## Cs2PbTe4 [Pnma]
r2SCAN+rVV10 results
volume: 42 Å³/atom

## BiSbB6O12 [P2]
r2SCANh results
volume: 11 Å³/atom

## RaLiN [Pnma]
r2SCAN+rVV10 results
volume: 20 Å³/atom

## CaMgMn2O4 [Pmn21]
HSEsol results
volume: 13 Å³/atom

## Na2In2Bi2Sb5As [Pm]
r²SCAN results
volume: 34 Å³/atom

## PbMg2N [P63/mmc]
r²SCAN results
volume: 18 Å³/atom

## Al5ScN5 [P3m1]
r²SCAN results
volume: 12 Å³/atom

## MoO3 [P63]
HSEsol results
volume: 12 Å³/atom
lab value: MoO3 (Pnma): volume = 12.69 Å³/atom (diffraction)

## CrMg3Li6Ge2O12 [Pm]
r2SCAN+U results
volume: 11 Å³/atom

## InSb3S6 [P21/m]
r2SCAN+rVV10 results
volume: 25 Å³/atom

## Cs4SnO4 [P-421c]
r²SCAN results
volume: 26 Å³/atom
lab value: Cs4SnO4 (P21/c): volume = 25.88 Å³/atom (diffraction)

## Zn3Li [P6/mmm]
r²SCAN results
volume: 16 Å³/atom

## ZnRbCsSiTe4 [C2/c], NSP calculation
HSE06 results
volume: 42 Å³/atom

## PdSi64 [P-43m]
r²SCAN results
volume: 20 Å³/atom

## TiSr3GeO7 [I4mm]
r²SCAN results
volume: 13 Å³/atom

## Nb2TiCaBa4O12 [P63mc]
r²SCAN results
volume: 15 Å³/atom

## GaIr6Mo2Li3 [Immm]
rev-vdW-DF2 results
volume: 14 Å³/atom

## Fe2Pd6Cu [Fmmm]
r²SCAN results
volume: 14 Å³/atom

## Pd2CaNa2 [Pnma]
r²SCAN results
volume: 23 Å³/atom

## Nb4CAs3 [P63/mmc]
r²SCAN results
volume: 16 Å³/atom

## Ru2NbTi [Cmmm]
r²SCAN results
volume: 15 Å³/atom

## InAu2Tb2 [P4/mbm]
r²SCAN results
volume: 23 Å³/atom

## Zr4ScSi3 [I4/mcm]
r²SCAN results
volume: 19 Å³/atom

## Ti4Hf3GeO16 [P2/c]
r²SCAN results
volume: 10 Å³/atom

## Pd6Ga2O9 [P2/m]
r²SCAN results
volume: 12 Å³/atom

## pyrite-type GeO2
r²SCAN results
volume: 9 Å³/atom
lab value: GeO2 (P42/mnm): volume = 9.23 Å³/atom (diffraction)

## Mn2Sb2O7 [P3121]
r2SCAN+U results
volume: 12 Å³/atom
lab value: volume = 11.81 Å³/atom (diffraction)

## Cu2BaO4 [Cmmm]
r²SCAN results
volume: 16 Å³/atom

## TiMoSi4 [P4/mmm]
PBEsol results
volume: 14 Å³/atom

## LiSr4CeCd4As7 [R3m], no spin
r²SCAN results
volume: 26 Å³/atom

## TiSiTe [P4/nmm]
r2SCAN+D4 results
volume: 20 Å³/atom

## ThCu2K2S4 [C2/m]
r2SCAN+rVV10 results
volume: 23 Å³/atom